At the DFT (LDA) level, Ca1 F1 H2 Rb1 (P4/mmm) shows an electron effective mass m* of 0.47 m_0.

At the DFT-HSE06 level, As2 Ca1 K2 Mg1 (P-4m2) shows a ΔHf of -0.85 eV atom⁻¹.

At the DFT-PBEsol level, Cr1 Cu2 Pd1 (P4/mmm) shows a magnetic moment of 1.02 μ_B/atom.

According to DFT-PBEsol, B1 Li1 S4 Si1 (I-4) has a ΔHf of -0.77 eV atom⁻¹.

According to DFT-PBEsol, Mg3Al3Sb3SO2 (Cm) has a Voigt–Reuss–Hill shear modulus of 14.22 GPa, an aggregate Young's modulus Y (VRH) of 39.23 GPa, a Poisson's ratio νH in the Hill approximation of 0.379, a longitudinal wave velocity of the polycrystalline aggregate of 4.464 km s⁻¹, a transverse wave speed cT in a polycrystalline solid of 1.969 km s⁻¹ and a Debye temperature from elastic constants of 236.2 K.

According to DFT-HSE06, Ag2 O4 Si1 Zn1 (Pc) (+1% uniaxial strain parallel to [001]) has a cell length a of 5.472 Å, a cell parameter along the b axis of 5.516 Å, a unit-cell parameter c of 8.901 Å, a density of 5.861 g/cm3, a nearest-neighbor distance averaged over all atoms of 1.857 Å and a shortest bond length from O to its first coordination sphere of 1.633 Å. When Ag2 O4 Si1 Zn1 (Pc) is measured, a = 5.42 Å (powder X-ray diffraction, on the paper's own axes).

At the r²SCAN+D3(BJ) level, Se1 Te2 (P63mc) (+2% uniaxial strain parallel to [1-100]) shows a calculated minimum direct energy gap of 0.630 eV.

According to DFT-PBEsol, Mn1 Ru2 Sn1 (P4/mmm) has a magnetic moment of 0.78 μ_B/atom.

At the DFT-HSE06 level, purple gold (AuAl2) shows an atomic volume of 18.2 Å³/atom. Experimentally, it has a volume of 18.00 Å³/atom (diffraction).

At the DFT-PBEsol level, F6 Li1 Rb1 Zn1 (P312) (-0.75% uniaxial strain parallel to [0001]) shows a strain energy of 0.085 meV per atom and a longitudinal stress in uniaxial tension (+) or compression (−) of -0.203 GPa.

At the DFT-PBEsol level, Co3 Ir1 Nb2 (R-3m) shows a minimum optical phonon frequency ω_min at the Γ point (imaginary modes negative) of -85.21 cm^-1.

According to PET-OMat-S (machine-learned potential), AgCuZnGeSe4 (I-4) has a bulk elastic modulus of 55 GPa.

At the TM level, Ga1 In1 Mo2 O8 (P-3m1) shows an atomic volume of 16.3 Å³/atom.

At the DFT (LDA) level, Al1 Pt1 W1 (P4/nmm) shows a ΔHf of -0.35 eV atom⁻¹.

According to HSE12, Ga2 Mg2 O5 (R3m) has a calculated Eg of 4.69 eV.

At the MACE-MPA-0 (machine-learned potential) level, Ag1 Ca1 P1 Sr1 (F-43m) shows a ΔHf of -0.62 eV atom⁻¹.

According to DFT-PBEsol, As1 Cd2 P1 Sb2 Si2 (C2) has a Voigt–Reuss–Hill shear modulus of 27.93 GPa, an aggregate Young's modulus Y (VRH) of 72.54 GPa, a highest Γ-point phonon frequency of the simulation cell of 424.3 cm^-1, a mixing enthalpy with respect to C2 Cd2Si2PAs3 and C2 Cd2Si2PSb3 of 22.96 meV per atom, a Poisson's ratio νH in the Hill approximation of 0.299 and a longitudinal wave velocity of the polycrystalline aggregate of 4.379 km s⁻¹.

At the DFT-r2SCAN level, Co4 Ge4 Nb3 Ta1 (P-43m) shows an electron effective mass m* of 0.72 m_0.

At the DFT-r2SCAN level, Ge5 Sn3 (Cm) ((001) biaxial strain, ε∥ = +3%, ε⊥ = 0) (remark: without LO-TO splitting) shows a highest Γ-point phonon frequency of 243 cm^-1.

According to DFT-r2SCAN, MgCd4Te3S2 (Cm) has a ΔHf of -0.76 eV atom⁻¹.

At the DFT (LDA) level, Ag4 Cl1 I3 (Pm-3m) shows an atomic volume of 24.4 Å³/atom.

According to PET-OMat-S (machine-learned potential), Hf1 In1 Zr1 (P4/nmm) (biaxial ε∥ = -1.2%, (110) plane) (remark: without LO-TO splitting) has a highest Γ-point phonon frequency of 186 cm^-1.

At the DD-r²SCANH level, dibarium silicate (Fddd) shows a calculated Eg of 7.22 eV.

At the DFT (LDA) level, Rh1 Sc1 Zn4 (F-43m) shows an electron effective mass m* of 1.74 m_0.